Nb3VS8 (niobium vanadium sulfide) (space group P-6m2, #187) by r2SCAN+D3(BJ) => average DOS within approximately ±0.4 eV of the Fermi level 0.386 states/eV per atom, spin polarization near the Fermi level -34.53 %, isotropic shear modulus μ (Hill approximation) 31.33 GPa, isotropic Young's modulus in the Voigt–Reuss–Hill (VRH) scheme 78.22 GPa, C11 183.2 GPa, C12 62.42 GPa
CrS2 (chromium disulfide), two-dimensional (2D) nanosheet by PET-OMat-S (machine-learned potential) (remark: not the ground state) => lowest Γ-point phonon frequency excluding acoustic modes (imaginary reported as negative) 177.1 cm⁻¹
PbSiOSe2 (space group P212121) by r2SCAN+rVV10 => mean atomic volume 24.5 Å³ per atom
GeSi7C2 (space group Imm2, #44), at p = 1.5 GPa by PBEsol => maximum distance from C to its first-shell neighbors 1.995 Å, ΔV/V_0 -1.589 %
C (carbon) (space group R-3m, #166), uniaxial [0001] strain of +0.5% by vdW-DF3-opt1 => mean atomic volume 8.9 Å³ per atom [experiment: unstrained C (Fd-3m): volume 5.67 Å³/atom (313 K, diffraction)]
intermetallic Nb10Mo (space group C2/m, #12), at p = 2 GPa by PBEsol => theoretical energy band gap 0.00 eV
intermetallic Zr2AgNi3In2 (space group P-4m2, #115), uniaxial [001] strain of +1.5% by r2SCAN => mean atomic volume 16.4 Å³ per atom
LaYO3 (space group P-6m2) by RS-DDH => theoretical direct gap E_g,dir 4.434 eV
intermetallic YAuPd4 (space group F-43m, #216) by PET-OMat-S (machine-learned potential) => longitudinal sound velocity v_l (polycrystalline) 4.205 km s⁻¹, transverse wave speed c_T in a polycrystalline solid 2.101 km s⁻¹, Debye temperature (elastic) 269.0 K
Fe2Ti3Zr6Hf3Se4 (space group P31m, #157) by PBEsol => average DOS within approximately ±0.4 eV of the Fermi level 0.804 states/eV per atom
intermetallic Ni5Ag3 (space group Cmmm, #65) by r2SCAN => net spin moment 0.36 μB/atom
InY2Al4N7 (space group R3m) by r2SCAN => crystallographic density D_x 4.485 g/cm^3, mean nearest-neighbour distance 1.970 Å, lattice constant a 3.310 Å, c-axis length 58.38 Å, average nearest-neighbor distance at the 4-coordinate Y site 2.192 Å
LaNa3S3 (lanthanum sodium sulfide) (space group R-3, #148) by PET-OMAD-S (machine-learned potential) => formation energy -1.42 eV/atom
Gd2Rh3Al (space group R-3m) by MACE-MPA-0 (machine-learned potential) => lowest Γ-point phonon frequency excluding acoustic modes (imaginary reported as negative) 77.15 cm⁻¹
C4H12Br2CuN20 (space group P4nc, #104), fixed C4H12Cl2CuN20 cell by LDA => net spin moment 0.03 μB/atom
ZnPbHg6S8 (zinc lead mercury sulfide) (space group Pm, #6) by PET-OMAD-S (machine-learned potential) => bulk modulus B_0 55 GPa
Ti2TaSiC4 (space group P3m1, #156) by HSE06 => average DOS within approximately ±0.2 eV of the Fermi level 0.204 states/eV per atom
Sr2ScBiO6 (strontium scandium bismuth oxide) (space group Fm-3m, #225) by LDA => formation energy -2.73 eV/atom
Ruddlesden-Popper Sr2TiO4 (space group I4/mmm) by PBEsol => ε_s 59.4 [experiment: static permittivity 37 (ceramic, microwave frequency)]
Sb2Te3 (antimony tritelluride) (space group R-3c, #167) by PBEsol => mean atomic volume 34.9 Å³ per atom [experiment: Sb2Te3 (R-3m): volume 31.24 Å³/atom (diffraction)]
intermetallic Ti2CuAl2 (space group I4mm, #107), +1% isotropic strain within the (001) plane by vdW-DF3-opt1 => average DOS within approximately ±0.2 eV of the Fermi level 0.666 states/eV per atom
Tl4CdHgS4 (space group P2/m) by PBEsol => CBM effective mass 0.30 m₀
intermetallic ScMnPt2 (space group P4/mmm, #123), -3.6% equibiaxial strain in (001), other strain components zero by WC => net spin moment 0.94 μB/atom
Al3BN4 (space group P-6m2) by HSEsol => theoretical direct gap E_g,dir 3.473 eV
intermetallic HfFe4Cu (space group F-43m, #216) by PBEsol+DMFT => maximum long-time d-shell magnetic moment in the paramagnetic phase 1.350 μ_B, largest instantaneous d-shell magnetic moment 2.163 μ_B, mass enhancement factor 3.138
Ir7Ge2Si2 (space group P3m1, #156) by LAK => average DOS within approximately ±0.4 eV of the Fermi level 0.484 states/eV per atom
Cu8Ge (copper germanide) (space group I4/mmm, #139), at p = 10 GPa by r2SCAN => average DOS within approximately ±0.2 eV of the Fermi level 0.262 states/eV per atom
intermetallic Sr4Ag6AlGa (space group Fmm2, #42) by N12 => average DOS within approximately ±0.4 eV of the Fermi level 0.556 states/eV per atom
InGaAlSb3 (space group Cm), +3% uniaxial strain along [001] by r2SCAN => mean atomic volume 31.4 Å³ per atom
Co2PdSi2 (cobalt palladium silicide) (space group P3m1, #156) by PBEsol => crystallographic density D_x 7.035 g/cm^3, mean nearest-neighbour distance 2.336 Å, lattice constant a 3.608 Å, c-axis length 11.74 Å, average distance from the Pd site to its first coordination shell 2.456 Å
C7H6N4S (space group P-1, #2), at p = 0.5 GPa by rVV10 => mean atomic volume 10.2 Å³ per atom [experiment: C7H6N4S (P-1) at ambient pressure: volume 11.13 Å³/atom (100 K, diffraction)]
HfZrO6 (hafnium zirconium oxide) (space group Pm, #6) by rev-vdW-DF2 => onset of the high-absorption region (α ≥ 10/μm) 5.436 eV, spectral reflectance at 589 nm 13.83 %, RI at 589 nm 2.184, optical constant k at λ = 589 nm 0.000, RI at 193 nm 3.022, optical constant k at λ = 193 nm 0.699